Compound; Symmetry; Case; Method; Remark; Result; expt.
Zr4C2O; C2/m; -; HSE06; -; N(E) within ~0.2 eV of EF 0.271 states/eV per atom; -
RbIO3; Pmn21; -; HSE06; -; calculated band gap 4.12 eV; RbIO3 (R3m): optical gap = 4.0 eV (at an unstated temperature)
CdCN2; I-42d; (110) surface, 6.9 Å film; PBEsol; -; ionization potential (IP) 6.03 eV; -
Co2Pd3; R-3m; (10-11) facet, 6.9 Å film; r²SCAN; -; "N(E) within ~0.2 eV of EF 0.977 states/eV per atom; spin polarization ratio near the Fermi energy -59.44 %; maximum spin magnetic moment on a single atom 2.164 Bohr magnetons"; -
LiZrRhSn; F-43m; (110) facet, 4.5 Å film; PBEsol; -; ionization potential (IP) 3.24 eV; -
Cs2SeF2Cl4; I4/mmm; O substituting for Cl, 1 in 16; r²SCAN; -; "calculated largest Eg near the Fermi energy 2.280 eV; calculated energy separation between the highest filled and lowest empty states 0.406 eV"; -
Ca5Pd4Ag; P4/mmm; (101) facet, 10.3 Å film; r2SCAN+SOC; doubtful: it includes the strain energy of another functional's geometry; surface formation energy 1.17 J/m2; -
Mn3B4; Immm; -; HSE06; doubtful: it includes the strain energy of another functional's geometry; heat of formation -0.10 eV atom⁻¹; formation enthalpy = -0.35 eV/atom (orthorhombic, 298 K)
AgGa3Al; P63mc; (10-10) facet, 7.7 Å film; HSE06; -; calculated band gap 0.00 eV; -
RbAgH2Br4; I222; (010) facet, 8.1 Å film; r²SCAN; -; calculated minimum direct band gap 3.684 eV; -
Zr2PdZn2; P4/mbm; (101) facet, 10.0 Å film; PBEsol; -; surface formation energy 1.87 J/m2; -
In2B4SbAs5; Cm; -; BEEF-vdW; -; N(E) within ~0.4 eV of EF 0.280 states/eV per atom; -
Ta3Te2; I4/mmm; -; r2SCAN+D3(BJ); -; N(E) within ~0.4 eV of EF 0.526 states/eV per atom; -
MgV4S8; F-43m; (001) facet, 14.6 Å film; r²SCAN; -; ionization potential (IP) 5.94 eV; -
BaPtSn3; I4mm; neutral vacancy on the platinum sublattice (V_Pt), 25-atom cell; r²SCAN; -; N(E) within ~0.4 eV of EF 0.352 states/eV per atom; -
NaBeP; P-6m2; (11-20) surface, 20.1 Å film; PBEsol; -; ionization potential (IP) 4.04 eV; -